Q: What does DFT (PBEsol) give for orthorhombic Al₂B₃N₄P (space group Imm2)?
A: The volume is 8.8 Å³/atom.

In experiments on unstrained Mg (P63/mmc), the volume is 23.24 Å³/atom (diffraction).
Q: What does EAM (force field) give for hexagonal close-packed Mg (-1% biaxial strain in the (0001) plane)?
A: The volume is 22.4 Å³/atom.

Q: What does PBE+D3(BJ) give for NbPtSSe3 (space group P3m1)?
A: The volume is 20.4 Å³/atom.

Q: What does MACE-MPA-0 (machine-learned potential) give for TaVH (space group Cm) (+1% biaxial strain in the (001) plane)?
A: The volume is 11.5 Å³/atom.